Computed values

Crystal & Space group & System & Functional & Remark & Result & measured \\
\hline
Ti8Fe2ZnCd & I4/mmm & - & PET-OMat-S (machine-learned potential) & - & volume 15.8 Å3/atom & - \\
pyrochlore Lu$_2$V$_2$O$_7$ & - & uniaxial strain ε = +1.2% along [110] & r2SCAN & - & magnetic moment 0.18 μB/atom & unstrained Lu2V2O7 (pyrochlore, Fd-3m): saturation moment per atom 0.169 μB (4.2 K) \\
SrCu$_2$Si$_2$ & Fmmm, no. 69 & - & PET-OMAD-S (machine-learned potential) & - & bulk elastic modulus 86 GPa & - \\
ZnPdPtSi2 & C2 & - & r2SCAN & - & volume 16.0 Å3/atom & - \\
Ta2Zr2GeSi & P4mm & - & mBEEF & - & formation energy from the elements -0.23 eV atom⁻¹ & - \\
Al$_2$AsSb & Pmm2, no. 25 & - & PBEsol & - & aggregate compressional wave velocity V$_P$ 5.136 km/s; aggregate shear-wave velocity V$_S$ 2.881 km/s; Debye temperature from elastic constants 322.3 K & - \\
KLi3O2 & Pn-3m & - & HSE06 & - & calculated VBM–CBM gap 3.96 eV & - \\
In$_2$GaF$_5$ & I4mm, no. 107 & uniaxial strain ε = +2% along [110] & vdW-DF3-opt1 & - & calculated direct gap E$_g$,dir 2.636 eV & - \\
SrAu$_2$Al$_3$ & P6/mmm, no. 191 & - & HSE06 & doubtful: it includes the strain energy of another functional's geometry & formation energy from the elements -0.55 eV atom⁻¹ & - \\
SrAg2GaGe & I4mm & - & PBEsol & - & frequency of the lowest Γ-point optical mode (negative values denote imaginary frequencies) 48.49 cm^-1; ρ$_{ab}$ (phonon-limited, 300 K) 22.43 μΩ·cm; c-axis resistivity due to electron-phonon scattering at 300 K 10.55 μΩ·cm; electron-phonon coupling constant λ 0.425; mean free path l$_e$ of conduction electrons at 300 K 8.819 nm & - \\
Rb$_6$OTe$_2$ & P-3m1, no. 164 & - & PBEsol & - & low-frequency dielectric constant 10.0 & - \\
Cd3AsClI2 & Pm & - & PBEsol & doubtful & average electronic part of the relative permittivity 5.836; long-wavelength index of refraction (isotropic average) 2.416 & - \\
Ba$_3$V$_2$O$_8$ & R-3m, no. 166 & uniaxially strained by +1.5% along [1-100], zero transverse strain & r2SCAN & - & strain energy 1.202 meV per atom; σ (uniaxial, tension positive) 1.589 GPa & - \\
delafossite AgInO$_2$ & R-3m, no. 166 & uniaxial strain ε = -1% along [11-20] & PBEsol & without LO-TO splitting & highest optical phonon frequency at Γ 603 cm^-1 & unstrained AgInO2 (3-layer polytype, R-3m): highest zone-centre phonon 614 cm⁻¹ (powder, Raman) \\
MgMoPt6 & P4/mmm & - & optB86b-vdW & - & formation energy from the elements -0.46 eV atom⁻¹ & - \\
Co$_7$Al & Fm-3m, no. 225 & uniaxial strain ε = +1.5% along [001] & OFR2 & - & volume 10.7 Å3/atom & - \\